We ran MACE-MPA-0+D3(BJ) (machine-learned potential) on As2OSe2 (P4/nmm, tetragonal) and found that its volume is 18.6 Å^3/atom.
When MoReS4 (R3m) (at 4.5 GPa) is calculated with vdW-DF-cx, the volume is 16.2 Å^3/atom.
We ran DFT-PBE on NaCl-type SnSe and found that its volume is 27.6 Å^3/atom. In the lab, it shows a volume of 27.27 Å³/atom (diffraction).
We ran r2SCAN+D3(BJ) on Bi2STe2 (Cm, monoclinic) and found that its volume is 32.2 Å^3/atom. As measured, Bi2STe2 (R-3m) has a volume of 32.29 Å³/atom (diffraction).
We ran DFT-PBE on ordered AlP0.5As0.5 (R3m, rhombohedral) (under biaxial strain of +0.75% in the (0001) plane) and found that its volume is 22.4 Å^3/atom.
We ran LAK on Mo and found that its volume is 16.3 Å^3/atom. In the lab, Mo (Im-3m) shows a volume of 15.58 Å³/atom (diffraction).
When KBaTi2O6 (P4/mmm) is calculated with SevenNet-0 (machine-learned potential), the volume is 12.8 Å^3/atom.
We ran DFT-PBEsol on Pb2Cd3S4Se (Imm2, orthorhombic) (under biaxial strain of +1.5% in the (001) plane) and found that its volume is 29.3 Å^3/atom.
When ZrSi4C5 (R3m, rhombohedral) is calculated with PET-OMat-S (machine-learned potential), the volume is 11.6 Å^3/atom.
We ran PET-OMat-S (machine-learned potential) on GeSb2S4 (I-4m2, tetragonal) and found that its volume is 23.5 Å^3/atom.
We ran r2SCAN+D3(BJ) on In2Ga2N3As (P3m1) (at 2 GPa) and found that its volume is 15.7 Å^3/atom.
We ran SevenNet-l3i5 (machine-learned potential) on epsilon-FeSi-type NiSi and found that its volume is 11.5 Å^3/atom. In experiments on NiSi (Pnma), the volume is 12.15 Å³/atom (diffraction).
When Hf2Zr2C3N (R-3m, rhombohedral) (under biaxial strain of +1.2% in the (0001) plane) is calculated with DFT-PBE, the volume is 12.8 Å^3/atom.
We ran DFT-PBE on MnFePd3Ni3 (Amm2, orthorhombic) (+0.75% uniaxial deformation along [010]) and found that its volume is 13.2 Å^3/atom.
We ran PBE+D3(BJ) on ordered MoS0.75Te1.25 (Pm, monoclinic) (under biaxial strain of +3% in the (001) plane) and found that its volume is 22.3 Å^3/atom.
When GaP (under biaxial strain of -1.2% in the (001) plane) is calculated with RPBE+D3, the volume is 20.8 Å^3/atom. When unstrained GaP (F-43m) is measured, the volume is 20.24 Å³/atom (diffraction).